Simulation summary

Li3TaO4 [I4/mmm] by PBE => mean atomic volume 9.3 Å^3/atom [expt.: Li3TaO4 (C2/c): volume = 9.43 Å³/atom (293 K, diffraction)]
In2GaAs3 [Imm2] by SevenNet-0 (machine-learned potential) => mean atomic volume 27.6 Å^3/atom